DFT-HSE06 predicts that Cd1 Hg2 Mg1 Se4 (Pmm2) has a cell volume per atom of 29 Å³/atom.
DFT-r2SCAN predicts that Pb1 Pt6 Sn1 (Fm-3m) (superlattice with 1/1 periodicity) has a cell volume per atom of 17 Å³/atom.
SevenNet-l3i5 (machine-learned potential) predicts that Au2 Sc1 Ti1 (Pmm2) (superlattice with 3/3 periodicity) has a cell volume per atom of 19 Å³/atom.
DFT-r2SCAN gives B1 Re1 (I4_1/amd) a cell volume per atom of 10 Å³/atom.
DFT-PBEsol gives CuAu-ordered CuInSe2 a cell volume per atom of 24 Å³/atom. When CuInSe2 (I-42d) is measured, the volume is 24.24 Å³/atom (diffraction).
N12 gives PdPtSi (P4/nmm) a cell volume per atom of 15 Å³/atom.
DFT-PBEsol predicts that O1 S1 Te2 U2 (P2_1/m) (superlattice with 2/2 periodicity) has a cell volume per atom of 22 Å³/atom.
DFT-r2SCAN predicts that Li2CaPH (Cmcm) has a cell volume per atom of 15 Å³/atom.
DFT-PBEsol predicts that In2 Ni1 (I4/mcm) has a cell volume per atom of 18 Å³/atom.
GAM gives Ag2 Au8 Nb1 Ta1 (P4/mmm) (superlattice with 1/1 periodicity) a cell volume per atom of 18 Å³/atom.
DFT-r2SCAN predicts that huebnerite MnWO4 (remark: not the ground state) has a cell volume per atom of 11 Å³/atom. In the lab, it shows a volume of 11.58 Å³/atom (diffraction).
MACE-MPA-0 (machine-learned potential) gives B2 Co1 Cr2 (Immm) a cell volume per atom of 9 Å³/atom.
MACE-MPA-0 (machine-learned potential) predicts that In1 Ir5 (P-3m1) has a cell volume per atom of 15 Å³/atom.
DFT-HSE06 gives Al3 Pt2 (P-3m1) a cell volume per atom of 16 Å³/atom.
DFT-r2SCAN gives Li1 P1 S1 Se1 (Pm) a cell volume per atom of 19 Å³/atom.
MS2 gives Ga1 Pd1 (Pm-3m) a cell volume per atom of 15 Å³/atom. Experimentally, Ga1 Pd1 (P213) has a volume of 14.68 Å³/atom (295 K, diffraction).
DFT-r2SCAN predicts that SrNiCuAu (Pc) (2 + 2 superlattice) has a cell volume per atom of 21 Å³/atom.
PET-OMAD-S (machine-learned potential) predicts that As1 P1 Ru3 (P-3m1) (superlattice with 2/2 periodicity) has a cell volume per atom of 14 Å³/atom.
DFT-r2SCAN predicts that Ga1 Ru1 Sc1 (Imma) has a cell volume per atom of 16 Å³/atom.
DFT-HSE06 predicts that Mg2ZnAl2 (P2/m) (remark: doubtful) has a cell volume per atom of 19 Å³/atom.
DFT-PBEsol predicts that As1 Hg1 P1 (Pmma) (superlattice with 1/1 periodicity) (remark: doubtful) has a cell volume per atom of 22 Å³/atom.
optB86b-vdW predicts that Li1 P1 Sr1 (P-6m2) has a cell volume per atom of 22 Å³/atom.
DFT-PBEsol gives Co2 Mn1 Mo1 Ni4 (P4/mmm) (superlattice with 1/1 periodicity) a cell volume per atom of 11 Å³/atom.
MACE-MPA-0 (machine-learned potential) gives Ag1 Cu2 (Cmcm) a cell volume per atom of 14 Å³/atom.
DFT-r2SCAN gives Hf4 Ni1 (I4/mmm) a cell volume per atom of 20 Å³/atom.
rev-vdW-DF2 predicts that L12 TiAl3 (Pm-3m) has a cell volume per atom of 16 Å³/atom.
DFT-PBEsol predicts that ScCoBC (Pmm2) (2 + 2 superlattice) has a cell volume per atom of 11 Å³/atom.
DFT-r2SCAN gives Bi1 Gd4 O4 Sb1 (P4/mmm) (superlattice with 1/1 periodicity) a cell volume per atom of 21 Å³/atom.
DFT (LDA) predicts that B1 Li1 S2 (I-42d) has a cell volume per atom of 14 Å³/atom.
DFT-HSE06 gives C1 Mg1 Zn1 (P4/nmm) (superlattice with 1/1 periodicity) a cell volume per atom of 12 Å³/atom.
DFT-HSE06 gives Hf4 Sn1 Zn1 (P4/mmm) (superlattice with 1/1 periodicity) a cell volume per atom of 21 Å³/atom.
DFT-r2SCAN gives In2 Ni1 Pd1 Pt2 Y2 (P3m1) (superlattice with 1/1 periodicity) a cell volume per atom of 20 Å³/atom.